First-principles data

crystal, symmetry, system, functional, remark, result, experiment
tetragonal intermetallic Nb3Au, P4/nmm, -, MGGAC, -, computed band gap 0.00 eV, "Nb3Au (A15, Pm-3n): band gap 0 eV (a metal, no gap)"
tetragonal silicon disulfide, -, -, DFT (r2SCAN), -, volume 22.4 Å³ per atom, volume 21.34 Å³/atom (diffraction)
Zn2Al2N2SO, Pm, on the lattice of Zn2Ga2N2SO, DFT (r2SCAN), -, mean electron effective mass 0.26 electron masses, -
RbVBr6, F-43m, on the lattice of CsVBr6, hybrid DFT (HSE06), -, computed smallest direct gap 1.467 eV; median energy of the optical transitions 3.967 eV, -
triclinic C6H10N22O4, P-1, -, PET-OMAD-S+D3(BJ) (machine-learned potential), without LO-TO splitting, highest zone-center phonon frequency 3431 cm⁻¹, highest zone-centre phonon 3417 cm⁻¹ (infrared)
Rb4Ta3NbO12, Im-3m, on the lattice of K4Ta3NbO12, hybrid DFT (HSE06), -, computed band gap 3.29 eV, -
RuO4, C2/c, -1% biaxial strain in the (001) plane, BEEF-vdW, doubtful, hole mass (harmonic mean over directions) 5.385 m_e, -
trigonal PtTiS2Se2, P-3m1, biaxially strained by -0.75% in the (11-20) plane, r²SCAN+rVV10, -, "energy relative to the unstrained cell 0.669 meV/atom; mean in-plane stress, positive in tension -0.679 GPa", -
Pb6Zn2TeSSe6, I4mm, -, SevenNet-0 (machine-learned potential), -, lowest optical phonon at the zone centre (negative if imaginary) -112.8 cm⁻¹, -
tetragonal intermetallic Pt4CoCuAl6, I4/mmm, biaxially strained by -0.5% in the (001) plane, DFT (PBEsol), -, "density of states within about 0.4 eV of the Fermi level 0.357 states/eV per atom; energy relative to the unstrained cell 0.230 meV/atom; mean in-plane stress, positive in tension -0.705 GPa", -
orthorhombic magnesium cadmium zinc oxide MgCdZn2O4, Pmm2, -, hybrid DFT (HSE06), -, computed band gap 2.30 eV, -
RbRuF6, R-3m, -, DFT (r2SCAN), -, shear modulus (Hill average) 9.07 GPa; Young's modulus (Hill average) 23.86 GPa; elastic constant C11 44.05 GPa; elastic constant C12 17.37 GPa; elastic constant C13 7.40 GPa; elastic constant C33 42.61 GPa, -
monoclinic zirconium nitride Zr4N3, C2/m, -, BEEF-vdW, -, computed band gap 0.00 eV, -
tetragonal intermetallic ZrPt2Ni, I4/mmm, -, DFT (PBEsol), -, density 14.90 g/cm³; mean distance to the nearest neighbour 2.755 Å; lattice constant a 3.896 Å; lattice constant c 7.933 Å; mean distance from the Zr site to its 12 nearest neighbours 2.772 Å, -
monoclinic AlIn3N3Sb, Pm, with the lattice vectors of Ga3AlN3Sb, optPBE-vdW, -, computed band gap 0.00 eV, -
orthorhombic intermetallic Rh5Sn3, Cmmm, biaxially strained by -3.6% in the (001) plane, SCAN, -, computed band gap 0.00 eV, -